PBE+D3(BJ) run on Sb₂Se₂Te (R3m, no. 160), ultrathin sheet, 2-layer (remark: doubtful) finished: CBM depth below vacuum = 5.05 eV
GGA-PBEsol run on Rh₃Si₂ (P3̄m1, no. 164), (0001) facet, film 5.0 angstroms in thickness finished: E_surf = 1.86 J/m^2
GGA-PBEsol run on wurtzite GaSb (P63mc), (11-20) surface, 6.5 Å film finished: CBM depth below vacuum = 4.49 eV; vs experiment: GaSb (zincblende, F-43m): electron affinity = 4.03 eV (300 K)
LDA run on MnSn2 (I4/mcm), (101) surface, 4.1 Å film (remark: doubtful: it includes the strain energy of another functional's geometry) finished: E_surf = 1.09 J/m^2
MACE-MPA-0 (machine-learned potential) run on Ru2RhNiAl4 (Pmm2), neutral Ni-on-Al antisite (next to 6 Al, 2 Rh and 6 Ru), 32-atom cell, from the pure elements finished: E_f = 2.18 eV
RPBE run on TiHfSi₄ (Amm2, no. 38), (010) facet, film 7.2 angstroms in thickness (remark: doubtful: it includes the strain energy of another functional's geometry) finished: E_surf = 1.83 J/m^2
MACE-MPA-0 (machine-learned potential) run on NbN (P6̄2m, no. 189) finished: volume = 11.6 Å³ per atom; vs experiment: NbN (Fm-3m): volume = 10.57 Å³/atom (diffraction)
GGA-PBEsol run on MoN (P6₃/mmc, no. 194), neutral V_{Mo} (site 2 of 2), periodic cell with 32 atoms finished: density of states within about 0.4 eV of the Fermi energy = 0.399 states/eV per atom
GGA-PBEsol run on AlTi₃Co₄ (Im3̄m, no. 229), Sn_{Al}, site fraction 1/4 finished: density of states within about 0.4 eV of the Fermi energy = 0.916 states/eV per atom, DOS spin polarization near E_F = 19.04 %, net magnetic moment of the simulation cell (spin only) = 8.672 μB, max. atomic spin moment m_s = 0.623 μB
LAK run on TaAlO₄ (I4₁md, no. 109), (110) facet, film 4.6 angstroms in thickness finished: CBM depth below vacuum = 3.98 eV
GGA-PBEsol run on Heusler Co₂MnGe finished: lattice parameter along the a axis = 5.653 Å, ρ = 9.025 g/cm3, average distance from each atom to its closest neighbor = 2.448 Å, shortest interatomic distance = 2.448 Å; vs experiment: a = 5.743 Å (Heusler)
GGA-PBEsol run on MoTiN (I4₁md, no. 109), (110) facet, film 4.4 angstroms in thickness finished: E_surf = 3.00 J/m^2